[GGA-PBEsol] vanadyl molybdate (VMoO5) [P4/n, #85]: electronic DOS in a window of about ±0.4 eV centered on the Fermi energy = 0.291 states/eV per atom, spin polarization ratio near the Fermi energy = 11.04 %, largest local spin magnetic moment μ_spin = 0.179 μ_B; vs experimental value: ordered moment = 0.41 μB (for V, 2 K, neutron powder diffraction)
[BEEF-vdW] Ta4C2N [R-3m, #166], (11-20) surface plane, 6.2 Å thick film (remark: doubtful: it includes the strain energy of another functional's geometry): specific surface energy = 3.21 J/m²
[optPBE-vdW] Pd2AuAg2In2 [C2/m, #12] (remark: doubtful: it includes the strain energy of another functional's geometry): formation energy from the elements = -0.20 eV per atom
[r²SCAN] Pt4NaNi11 [P4/mmm], middle pair: electronic DOS in a window of about ±0.4 eV centered on the Fermi energy = 1.017 states/eV per atom, spin polarization ratio near the Fermi energy = -70.45 %, M_tot per cell = 21.15 μ_B, largest local spin magnetic moment μ_spin = 1.021 μ_B, E_int of the pair (< 0 for attraction) = -0.254 eV
[r²SCAN+SOC] Be4CdTe5 [I-4m2, #119] (remark: doubtful: it includes the strain energy of another functional's geometry): formation energy from the elements = -0.44 eV per atom
[HSEsol] Co2PtNi3 [Amm2]: magnetization M = 1.14 μ_B/atom
[HSE06] thortveitite (Sc2Si2O7) [C2/m], Pd substituting for Sc, 1 in 8: calculated largest gap near EF = 2.572 eV, calculated gap between the highest occupied and lowest unoccupied levels = 2.495 eV, M_tot per cell = 1 μ_B, largest local spin magnetic moment μ_spin = 0.654 μ_B
[r²SCAN] Ni9In2Sn [P4/mmm, #123], substitutional Zn on the Ni site (site 1 of 4), 1 in every 36 substituted: electronic DOS in a window of about ±0.4 eV centered on the Fermi energy = 0.707 states/eV per atom, spin polarization ratio near the Fermi energy = -36.75 %, M_tot per cell = 6.576 μ_B, largest local spin magnetic moment μ_spin = 0.373 μ_B
[rev-vdW-DF2] SrCuGaN [P4/nmm, #129], (1 0 0) surface plane, 7.5 Å thick film: vacuum work function = 2.90 eV
[r²SCAN] TiMnRh2 [P4/mmm, #123], neutral antisite Rh on the Mn sublattice, supercell size: 32 atoms, reference: pure elements: formation energy = 1.66 eV
[mBEEF] scandium sesquisulfide (Sc2S3) [C2/c, #15], neutral Sc vacancy defect (site 1 of 2), 30-atom supercell: M_tot per cell = 2.936 μ_B, largest local spin magnetic moment μ_spin = 0.335 μ_B
[HSE12s] RhTaO4 [P2/c, #13]: calculated minimum direct band gap = 2.984 eV
[HSEsol] TiV5 [C2/m, #12], (1 1 0) surface plane, 14.5 Å thick film: calculated bandgap = 0.00 eV
[AM05] YScTa2O8 [C2, #5]: calculated largest gap near EF = 3.732 eV, calculated gap between the highest occupied and lowest unoccupied levels = 3.732 eV
[r²SCAN+rVV10] Bi3InSb2Te9, neutral Te vacancy (site 2 of 9) in a sheet, 30-atom cell (remark: doubtful): ionisation energy = 4.71 eV
[PET-OMat-S (machine-learned potential)] Mg2Sc3Ni2 [Cmmm, #65] (remark: without LO-TO splitting): highest optical phonon frequency at Γ = 252 cm^-1
[r²SCAN] ordered Zr3Mo0.5W0.5N6 [Cm, #8]: volume = 12.5 Å³/atom
[HSE06+D3] ordered In0.25Ga0.75Te0.25Se0.5S0.25 [Pm, #6]: volume = 26.8 Å³/atom
[GGA-PBEsol] KMgCuS2 [P2/c], neutral Cu-on-Mg antisite, 40-atom cell (remark: doubtful: it relaxed to a cell whose proportions differ from the given one's by over 8%): M_tot per cell = 1 μ_B, largest local spin magnetic moment μ_spin = 0.274 μ_B
[SG4] RhZn2Ga [P4/mmm], Ag substituting for Rh, 1 in 8: electronic DOS in a window of about ±0.4 eV centered on the Fermi energy = 0.342 states/eV per atom
[HSE06] Ag3AuO6 [P1, #1]: volume = 12.9 Å³/atom
[HSE06] SrMgInAl2 [Imm2, #44]: electronic DOS in a window of about ±0.4 eV centered on the Fermi energy = 0.219 states/eV per atom
[HSEsol+SOC] GaGe2Bi, (110) film, about 8 Å thick, with Sn for the outermost Bi: calculated bandgap = 0.00 eV
[r²SCAN] Ti3Pt2NiSi3 [Imm2], neutral Ti-on-Pt antisite, 36-atom cell: avg. 1NN radial relaxation around the defect (+ outward, − inward) = 0.025 Å, largest displacement of a host atom = 0.075 Å